formula, space group, case, measured, method, result
double perovskite Sr2AlTaO6, Fm-3m, -, -, TPSS, calculated widest gap near the Fermi level 3.716 eV; calculated gap between filled and empty levels 3.716 eV
scheelite-type SrMoO4, I41/a, -, -, hybrid DFT (HSE06), calculated widest gap near the Fermi level 5.219 eV; calculated gap between filled and empty levels 5.219 eV
stannite CdCu2Se4Sn, I-42m, "O_Se defect, on 1 of 16 sublattice sites", undoped CdCu2Se4Sn (I-42m): band gap = 0.89 eV, hybrid DFT (HSE06), calculated widest gap near the Fermi level 0.455 eV; calculated gap between filled and empty levels 0.455 eV
Cr2O6SnZn, R3, "neutral v_O defect (site 1 of 2), 40-atom host supercell", -, hybrid DFT (HSE06), calculated widest gap near the Fermi level 2.234 eV; calculated gap between filled and empty levels 2.234 eV; net spin moment of the cell 24 μB; largest spin moment on one atom 2.648 μB